Calculated properties

Within HSE06, the (001) surface of Sc2InN in Cmcm (11.2 Å film) is found to have a work function of 3.27 eV.
A (110)-oriented surface of Fe2CoNi in Pmmm, No. 47 (8.1 Å film) was studied in r2SCAN, where its work function equals 4.94 eV.
Within PBEsol, a (010)-oriented surface of IrCu in C2/m, No. 12 (8.0 Å film) is found to have a work function of 4.79 eV.
Within HSE06, a slab cut parallel to the (110) plane of ScRu2Bi (about 9 Å thick, with Os for the outermost Ru) is found to have a work function of 4.09 eV.
Within r2SCAN, the (010) surface of ScTeSe in Cmcm (14.5 Å film) is found to have a work function of 6.38 eV.
Within HSE12s, a (010)-oriented surface of Zr8N2O in C2/m, No. 12 (7.6 Å film) is found to have a work function of 2.92 eV.
Within HISS, a (10-10)-oriented surface of vanadium in Im-3m, No. 229 (11.1 Å film) is found to have a work function of 4.06 eV. Measurements on V (Im-3m) find a work function of 4.3 eV.
Within HSE12s, a (001)-oriented surface of WCr in P4/nmm, No. 129 (6.0 Å film) is found to have a work function of 4.55 eV.